At the r2SCAN+rVV10 level, K$_3$BeF$_5$ (space group No. 140) shows an atomic volume of 15 Å³ per atom. When K3BeF5 (P4/ncc) is measured, the volume is 15.38 Å³/atom (diffraction). At the r2SCAN meta-GGA level, SrPt$_3$Be$_2$ (space group No. 191) shows an atomic volume of 16 Å³ per atom. At the r2SCAN+rVV10 level, Na$_3$Ba$_3$Bi$_2$Sb (space group No. 189) shows an atomic volume of 36 Å³ per atom. At the r2SCAN meta-GGA level, orthorhombic NbO(PO$_4$) (space group No. 62) shows an atomic volume of 15 Å³ per atom. Experiment gives it a volume of 14.25 Å³/atom (diffraction). At the r2SCAN meta-GGA level, ZrBe$_{13}$ (space group No. 226) shows an atomic volume of 9 Å³ per atom. At the r2SCAN meta-GGA level, Sr2PbMoO6 (space group C2/m) shows an atomic volume of 15 Å³ per atom. At the DFT (PBE) level, BaCaGe (space group No. 194) shows an atomic volume of 33 Å³ per atom. At the r2SCAN meta-GGA level, CaPb$_2$Br$_6$ (space group No. 189) shows an atomic volume of 29 Å³ per atom.